When Br4F2Mg3 [I4/mmm, No. 139] (+2.4% equibiaxial strain in (001)) is calculated with DFT (PBEsol), the hole mass (harmonic mean over directions) is 1.373 m_e, the energy relative to the unstrained cell is 4.983 meV/atom and the mean in-plane stress, positive in tension is 1.318 GPa. We ran DFT-LDA on O4PdRh2 [Fd-3m, No. 227] and found that its volume is 11.3 Å³ per atom. When Bi2O2Se (bismuth oxyselenide) [I4/mmm, No. 139] (+0.8% equibiaxial strain in (110)) is calculated with SCAN, the theoretical smallest direct gap is 1.666 eV. Experimentally, SiC (R3m) has a volume of 10.37 Å³/atom (24-layer polytype, diffraction). When 24R-silicon carbide [R3m, No. 160] is calculated with Tersoff (force field), the volume is 9.8 Å³ per atom. We ran DFT (PBEsol) on a sheet of Ge and found that its mean distance to the nearest neighbour is 2.331 Å, its height between the outermost atoms is 0.000 Å, its lattice constant a is 4.037 Å and its mean distance from the Ge site to its 3 nearest neighbours is 2.331 Å. When an atomically thin sheet of MoS3Se3W2 is calculated with HSE06@PBE (remark: doubtful), the electron affinity is 3.14 eV. When Al2AsP [P-4m2] is calculated with DFT (PBE), the formation energy is -0.56 eV per atom. We ran optB88-vdW on Ba2O6ScTa [Pmm2, No. 25] and found that its hole mass (harmonic mean over directions) is 1.661 m_e. We ran SevenNet-0 (machine-learned potential) on LiO6Ti2Y [Pmn21, No. 31] and found that its lowest optical phonon at the zone centre (negative if imaginary) is 109.2 cm⁻¹. We ran PBE+D3(BJ) on AsIn3P2 [I-4m2, No. 119] and found that its elastic constant C33 is 87.51 GPa, its elastic constant C44 is 39.89 GPa, its Poisson's ratio (Hill average) is 0.294, its Vickers hardness (empirical estimate) is 4.493 GPa, its longitudinal speed of sound in a polycrystal is 4.497 km/s and its transverse speed of sound in a polycrystal is 2.427 km/s. We ran PBE+U on Rb2Bi2Mn2O7 [P-3m1] and found that its largest spin moment on one atom is 3.990 μB. Measurements on CuAlTe2 (chalcopyrite, I-42d) at ambient pressure find a band gap of 2.06 eV (300 K). When CuAlTe2 [P3m1] (at 2 GPa) is calculated with B3LYP, the theoretical smallest direct gap is 0.180 eV.